First-principles data

chromium molybdenum carbide (CrMo3C2) [Fmm2, No. 42] was studied in PBEsol, where its ΔHf equals 0.1 eV per atom. Within r2SCAN+D4, a neutral Cd interstitial in Cd5HgSSe5 [R3, No. 146] (24-atom supercell, referenced to the pure elements) (remark: doubtful: it includes the strain energy of another functional's geometry) is found to have a defect formation energy of 0.5 eV. Ti2F3I3 [Amm2] was studied in r2SCAN+D3(BJ) (remark: doubtful), where its CBM effective mass equals 4.56 m_0. Within PBEsol+DMFT, intermetallic WRu2Zn [P4/mmm, No. 123] is found to have a largest long-lived d-shell local moment in the paramagnetic state of 0.073 μB, a largest instantaneous d-shell magnetic moment of 1.480 μB and a quasi-particle mass in units of the bare band mass of 1.092. Within SCAN+rVV10, substitutional N on the S site in AgSbS [Pnma, No. 62] (1 out of 8) is found to have a calculated HOMO-LUMO gap of 0.000 eV. Within SCAN+rVV10, the (110) surface of Mg4La2PtAg [Amm2] (5.8 Å film) (remark: doubtful: it includes the strain energy of another functional's geometry) is found to have a surface energy of 1.2 J/m^2. Within r2SCAN+SOC, a (001) slab of scandium tungsten carbide (Sc2W2C3) [C2/m, No. 12] (d_slab = 15.5 Å) is found to have a calculated band gap Eg of 0.0 eV. Within WC, the (110) surface of V2Al3 [P4132] (9.4 Å film) is found to have a workfunction of 4.0 eV. chromium dinitride [P6_3/mmc, No. 194] was studied in GAM, where its calculated largest energy gap near the Fermi level equals 0.499 eV and its calculated HOMO-LUMO gap equals 0.499 eV. An ultrathin sheet of titanium telluride (Ti3Te2) [I4/mmm, No. 139] (3L) was studied in r2SCAN+D3(BJ), where its workfunction equals 4.2 eV. Within PBEsol, a (101) slab of intermetallic V2Sn [I4/mmm, No. 139] (d_slab = 6.1 Å) is found to have a surface energy of 2.1 J/m^2. A (311) slab of cubic calcium fluoride (d_slab = 4.9 Å) was studied in HSEsol, where its calculated band gap Eg equals 7.1 eV. As measured, bulk CaF2 (Fm-3m) has an optical gap of 11.2 eV (VUV reflectance). A neutral interstitial Li atom in francium potassium chloride (FrKCl2) [R-3m, No. 166] (28-atom supercell, referenced to the pure elements) was studied in r²SCAN, where its defect formation energy equals 1.6 eV. Within HSE12s, intermetallic Mg2Sc3Ag [P4/mmm, No. 123] is found to have an electronic density of states near the Fermi level (within about 0.4 eV) of 0.693 states/eV per atom. Within EAM (force field), intermetallic Mg3Pd4Al2 [P-3m1, No. 164] is found to have a softest optical mode frequency at q = 0 (negative if unstable) of 50.01 1/cm. Within optB88-vdW, yttrium cadmium germanide (Y2CdGe2) [P4/mbm, No. 127] is found to have an electronic density of states near the Fermi level (within about 0.4 eV) of 0.319 states/eV per atom. Within PBEsol, a neutral W vacancy (next to 3 Mo, 4 Ta and 7 W) in Ta2W4Mo [R-3m] (28-atom cell, from the pure elements) is found to have a defect formation energy of 4.0 eV. A (0001) slab of intermetallic Ta4Mo [R-3m, No. 166] (d_slab = 14.1 Å) was studied in MS0, where its electronic density of states near the Fermi level (within about 0.2 eV) equals 1.169 states/eV per atom. intermetallic Au5Ag5Sn2 [C2/m, No. 12] was studied in r²SCAN, where its electronic density of states near the Fermi level (within about 0.4 eV) equals 0.270 states/eV per atom. Within HSE06, the (10-10) surface of Ba2MgSn6 [P-3m1] (18.0 Å film) (remark: doubtful: it includes the strain energy of another functional's geometry) is found to have a surface energy of 0.4 J/m^2. titanium tungsten silicide (Ti3WSi8) [C222, No. 21] was studied in HISS+SOC, where its electronic density of states near the Fermi level (within about 0.4 eV) equals 0.252 states/eV per atom. Within PBEsol+D3, RbCl3 [R-3m] is found to have a C11 of 12.13 GPa, a C12 of 9.55 GPa, a C13 of 8.38 GPa, a C33 of 13.89 GPa and a C44 of -1.63 GPa. Within r²SCAN, a (101) slab of intermetallic SrCu4Ga4 [I4/m, No. 87] (d_slab = 7.9 Å) is found to have a surface energy of 1.1 J/m^2. SrB2PtO6 [R-3, No. 148] was studied in DD-RSH-CAM, where its calculated largest energy gap near the Fermi level equals 5.785 eV and its calculated HOMO-LUMO gap equals 5.785 eV.